Computed values

Formula & Symmetry & System & expt. & Method & Remark & Result \\
\hline
orthorhombic strontium hafnate & #62 & neutral missing hafnium atom ($\mathrm{v_{Hf}}$), cell size N$_{atoms}$ = 40 & SrHfO3 (Pnma): band gap = 6.1 eV (film, spectroscopic ellipsometry) & DFT-HSE06 & - & calculated largest gap near E$_{F}$ 3.700 eV; calculated gap between the highest occupied and lowest unoccupied levels 0.687 eV; total magnetization of the cell 4 Bohr magnetons; maximum atom-resolved spin moment 0.728 Bohr magnetons \\
molybdenum diselenide (MoSe$_{2}$) & - & phosphorus atom occupying a selenium lattice site ($\mathrm{P_{Se}}$) in a sheet, 12.5% P doping & - & DFT-PBEsol & doubtful: the moment doesn't fit the electron count, so bands are partly filled on this k-mesh & calculated largest gap near E$_{F}$ 1.097 eV; calculated gap between the highest occupied and lowest unoccupied levels 0.000 eV \\
GeSi2 & Cm & neutral Li interstitial, 36-atom cell & - & rSCAN & - & calculated largest gap near E$_{F}$ 0.542 eV; calculated gap between the highest occupied and lowest unoccupied levels 0.000 eV \\
monoclinic CdHg$_{2}$Zn$_{2}$Te$_{5}$ & #8 & - & - & PBE0 & - & calculated largest gap near E$_{F}$ 2.016 eV; calculated gap between the highest occupied and lowest unoccupied levels 2.016 eV \\
21R-silicon carbide & - & - & band gap = 2.86 eV (21R, 4.2 K, indirect, exciton gap (exciton binding energy not added)) & DFT-PBE & - & calculated largest gap near E$_{F}$ 1.866 eV; calculated gap between the highest occupied and lowest unoccupied levels 1.866 eV \\
trigonal CsTlSnF$_{6}$ & #156 & neutral missing fluorine atom ($\mathrm{v_{F}}$) (1-fold site), cell size N$_{atoms}$ = 27 & - & HSE06@PBE & - & calculated largest gap near E$_{F}$ 2.519 eV; calculated gap between the highest occupied and lowest unoccupied levels 1.858 eV; total magnetization of the cell 1 Bohr magnetons; maximum atom-resolved spin moment 0.265 Bohr magnetons \\
tetragonal indium(III) phosphide (InP) & #119 & neutral phosphorus interstitial ($\mathrm{P_{i}}$), biaxial ε$_{∥}$ = -1.5% on (001), 32 atoms/cell & undoped InP (phase not stated): band gap = 1.34 eV (ion-implanted) & DFT-PBE & - & calculated largest gap near E$_{F}$ 0.570 eV; calculated gap between the highest occupied and lowest unoccupied levels 0.000 eV \\
nitratine (NaNO3) & R-3c & - & - & HSE06@PBE & - & calculated largest gap near E$_{F}$ 5.215 eV; calculated gap between the highest occupied and lowest unoccupied levels 5.215 eV \\
tetragonal gallium(III) arsenide (GaAs) & #119 & neutral missing arsenic atom ($\mathrm{v_{As}}$), biaxial ε$_{∥}$ = -3% on (001), 32 atoms/cell & undoped GaAs (F-43m): band gap = 1.43 eV (bulk) & DFT-PBEsol & - & calculated largest gap near E$_{F}$ 0.378 eV; calculated gap between the highest occupied and lowest unoccupied levels 0.000 eV \\
tetragonal manganese dioxide (MnO$_{2}$) & #102 & - & MnO2 (β, P42/mnm): band gap = 0.26 eV & DFT-r2SCAN & - & calculated largest gap near E$_{F}$ 1.040 eV; calculated gap between the highest occupied and lowest unoccupied levels 1.040 eV \\
rhombohedral CdHgSTe & #160 & - & - & PBEsol0 & - & calculated largest gap near E$_{F}$ 0.958 eV; calculated gap between the highest occupied and lowest unoccupied levels 0.958 eV \\
orthorhombic InAl$_{2}$P$_{3}$ & #44 & neutral aluminum-on-phosphorus antisite defect ($\mathrm{Al_{P}}$) (next to 2 Al and 2 In), cell size N$_{atoms}$ = 30 & - & DFT-PBEsol & doubtful: the moment doesn't fit the electron count, so bands are partly filled on this k-mesh & calculated largest gap near E$_{F}$ 0.294 eV; calculated gap between the highest occupied and lowest unoccupied levels 0.000 eV \\